Calculated properties

| formula | space group | system | expt. | method | remark | result |
|---|---|---|---|---|---|---|
| titania (TiO$_2$) | No. 137 | at 2 GPa | TiO2 (rutile, P42/mnm) at ambient pressure: highest zone-centre phonon = 826 cm⁻¹ (B2g, highest Raman-active mode) | rigid-ion Morse (force field) | doubtful: it relaxed to a cell whose proportions differ from the given one's by over 8%; without LO-TO splitting | highest zone-center phonon 770 cm⁻¹ |
| ordered AlAs$_{0.25}$P$_{0.75}$ | No. 215 | - | - | DFT (PBE) | without LO-TO splitting | highest zone-center phonon 415 cm⁻¹ |
| silicon dioxide (SiO$_2$) | No. 5 | - | SiO2 (amorphous): electron mass = 0.5 m_e (film, tunnelling effective mass, thermally grown thin oxide, Fowler-Nordheim tunnelling) | DFT (PBEsol) | - | electron effective mass 0.59 electron masses |
| LiMg$_2$ | No. 164 | uniaxially strained by +2.25% along [11$\bar{2}$0] | - | DFT (r2SCAN) | - | density of states within about 0.2 eV of the Fermi level 0.382 states/eV per atom |
| HfS2 | - | sheet, +3% uniaxial strain in its plane, at right angles to a shortest lattice vector, other dimensions held | - | hybrid DFT (HSE06) | - | theoretical band gap 2.1 eV |
| tetragonal perovskite barium titanium oxide | - | - | volume = 12.86 Å³/atom (diffraction) | PET-MAD-S 1.6 (machine-learned potential) | - | volume 13 Å³ per atom |
| CdSnSe2 | R-3m | - | - | MACE-MPA-0 (machine-learned potential) | - | formation energy -0.5 eV per atom |
| ordered Ba$_{0.5}$Sr$_{0.5}$Zr$_{0.5}$Ti$_{0.5}$O$_3$ | No. 47 | - | - | LAK | - | electron effective mass 0.69 electron masses |
| ordered Cd$_{0.5}$Zn$_{0.5}$S | No. 187 | - | - | HSE06@PBE | - | theoretical smallest direct gap 2.054 eV |
| zinc-blende ZnS | F-43m | - | volume = 19.09 Å³/atom (diffraction) | DFT (PBE) | - | volume 21 Å³ per atom |
| silver antimony selenide (AgSbSe$_2$) | No. 156 | at 4 GPa | - | DFT (PBEsol) | - | change in volume -7.914 % |
| ordered CsSnCl$_{1.5}$Br$_{1.5}$ | No. 115 | - | - | DFT-LDA | without LO-TO splitting | highest zone-center phonon 209 cm⁻¹ |